Calculated properties

According to r²SCAN, Li2BrCl [Fd-3m] has a calculated band gap of 6.1 eV. According to r²SCAN, monoclinic ordered ZnGeAs<sub>0.5</sub>P<sub>1.5</sub> [C2] (under 1.5 GPa) has a hole mass (harmonic mean over directions) of 0.214 m_e. At the r²SCAN level, rutile IrO<sub>2</sub> shows a lattice constant a of 4.487 Å, a lattice constant c of 3.162 Å, a density of 11.70 g/cm³, a mean distance to the nearest neighbour of 1.959 Å, a shortest distance from Ir to its first shell of neighbours of 1.959 Å and a longest distance from Ir to its first shell of neighbours of 1.994 Å. Experiment gives IrO2 (P42/mnm) a = 4.49, c = 3.14 Å (rutile) and a density of 11.7 g/cm³ (tetragonal, 298 K). At the GGA-PBE level, Ca2HgB2O6 [R-3m] shows a mean electron mass of 0.34 m_e. According to r²SCAN, tetragonal BaAu<sub>3</sub>Ga<sub>4</sub> intermetallic [P4/mmm] has a calculated band gap of 0.0 eV. According to TPSS, sulvanite-type TaCu<sub>3</sub>S<sub>4</sub> has an energy of formation of -0.5 eV/atom. According to GGA-PBEsol, rhombohedral ordered LiTa<sub>0.5</sub>Nb<sub>0.5</sub>O<sub>3</sub> [R3] has a hole mass (harmonic mean over directions) of 1.908 m_e. According to GGA-PBEsol, tetragonal neodymium copper oxide Nd<sub>2</sub>CuO<sub>4</sub> [I4/mmm] ((001)-plane biaxial strain: -0.75%) has a density of states within about 0.2 eV of the Fermi level of 1.688 states/eV per atom, a spin polarisation near the Fermi level of 95.55 %, a largest spin moment on one atom of 2.747 μB, an energy relative to the unstrained cell of 1.849 meV/atom and a mean in-plane stress, positive in tension of -3.146 GPa. When Nd2CuO4 (I4/mmm) is measured, the ordered moment is 1.3 μB (for Nd, roughly, at 0.4 K, by neutron scattering, on a single crystal).